Computed values

Q: What does r2SCAN+rVV10 give for CdI2-type iron dibromide?
A: The total magnetic moment per atom is 0.00 μ_B/atom.
As measured, it has a saturation moment per atom of 1.416 μB (in a saturating field, 4.2 K, magnetization above the metamagnetic transition at 3.15 T).

Q: What does HSE06 give for cubic rubidium hexafluoroniobate(V) (RbNbF6) [Fm-3m]?
A: The calculated minimum direct band gap is 7.78 eV.

Q: What does r2SCAN give for WTeO5 [Pc]?
A: The total magnetic moment per atom is 0.00 μ_B/atom.

Q: What does r2SCAN+U give for monoclinic V2O4H [Pm]?
A: The maximum local magnetic moment is 1.45 μB, the magnetisation μ_0M is 0.55 T and the lowest energy among non-FM spin configurations, referenced to FM is 17 meV per magnetic atom.

Q: What does r2SCAN give for orthorhombic AgMn2Li4Sb3 [Imm2]?
A: The heat of formation is -0.47 eV/atom.

Q: What does PBE give for trigonal CrAgTeO6 [P312]?
A: The heat of formation is -1.03 eV/atom.

Q: What does HSE06 give for trigonal ordered Rb1.5K0.5NaP [P-3m1]?
A: The calculated minimum direct band gap is 0.93 eV.

Q: What does r2SCAN give for Y2Ni17 [R-3m]?
A: The r²SCAN magnetocrystalline anisotropy field is 2.3 T, the magnetic hardness parameter κ (r2SCAN) is 1.58, the upper limit of (BH)_max in r2SCAN is 40 kJ/m³ and the r2SCAN saturation magnetization μ_0M_s is 0.45 T.